{"formula": "HfSrBaS4", "sg": "P2_1/m, #11", "xc": "DFT (PBEsol)", "atomic volume [A^3/atom]": 28}
{"formula": "TaNaCs2Te4", "sg": "I-42m, #121", "xc": "DFT (r2SCAN)", "atomic volume [A^3/atom]": 42}
{"formula": "Pb2MgSSe2", "sg": "P-3m1, #164", "xc": "MS1", "atomic volume [A^3/atom]": 26}
{"formula": "TiSiTa2C4", "sg": "P2/m, #10", "xc": "DFT (r2SCAN)", "atomic volume [A^3/atom]": 10}
{"formula": "TiLa2SrO6", "sg": "R-3, #148", "xc": "hybrid DFT (HSE06)", "atomic volume [A^3/atom]": 15}
{"formula": "ScPO4", "sg": "P2_1/c, #14", "measured": "ScPO4 (I41/amd): volume = 10.50 Å³/atom (diffraction)", "xc": "PET-OMAD-S (machine-learned potential)", "atomic volume [A^3/atom]": 9}
{"formula": "Mo6Ge2P", "sg": "P-62m", "xc": "PET-OMat-S (machine-learned potential)", "atomic volume [A^3/atom]": 15}
{"formula": "YHBr2", "sg": "P6_3/mmc, #194", "xc": "HSE06+D3(BJ)", "atomic volume [A^3/atom]": 21}
{"formula": "MoW2TiSi8", "sg": "Cmmm, #65", "xc": "HISS", "atomic volume [A^3/atom]": 13}
{"formula": "Cr8VTa3", "sg": "P-4m2, #115", "xc": "DFT (r2SCAN)", "atomic volume [A^3/atom]": 13}
{"formula": "BiAlCsH", "sg": "P3m1, #156", "xc": "WC", "atomic volume [A^3/atom]": 29}
{"formula": "TiZrC", "sg": "C2/m, #12", "xc": "vdW-DF3-opt1", "atomic volume [A^3/atom]": 15}
{"formula": "AlBN2", "sg": "P-4m2, #115", "xc": "DFT (LDA)", "atomic volume [A^3/atom]": 8}
{"formula": "PbZrCaO5", "sg": "P-1, #2", "case": "+2.4% uniaxial strain along [100]", "xc": "PET-OMAD-S (machine-learned potential)", "atomic volume [A^3/atom]": 14}
{"formula": "PdRh2Nb", "sg": "P4/mmm, #123", "xc": "r²SCAN-L", "atomic volume [A^3/atom]": 15}
{"formula": "SnBa2S4", "sg": "Ama2, #40", "measured": "SnBa2S4 (Pna21): volume = 29.54 Å³/atom (diffraction)", "xc": "BEEF-vdW", "atomic volume [A^3/atom]": 32}
{"formula": "Pt2ZrSr", "sg": "P4/mmm, #123", "xc": "MS0", "atomic volume [A^3/atom]": 22}
{"formula": "β-Ga2O3", "case": "-3% biaxial strain in the (001) plane", "measured": "unstrained Ga2O3 (C2/m): volume = 10.44 Å³/atom (273 K, diffraction)", "xc": "GFN1-xTB (tight binding)", "atomic volume [A^3/atom]": 11}
{"formula": "Pb2Ti3O8", "sg": "C2/m", "xc": "SevenNet-l3i5 (machine-learned potential)", "atomic volume [A^3/atom]": 14}
{"formula": "WC-type ZrSe", "sg": "P-6m2", "xc": "LAK", "atomic volume [A^3/atom]": 21}
{"formula": "MgLiCsO2", "sg": "C2/m, #12", "xc": "BEEF-vdW", "atomic volume [A^3/atom]": 16}
{"formula": "Hg3SSeTe", "sg": "Imm2, #44", "xc": "revTPSS", "atomic volume [A^3/atom]": 31}
{"formula": "TiMoSi2C4", "sg": "P3m1", "xc": "optB88-vdW", "atomic volume [A^3/atom]": 12}
{"formula": "Sr2BaGa", "sg": "P4mm", "xc": "SevenNet-0 (machine-learned potential)", "atomic volume [A^3/atom]": 44}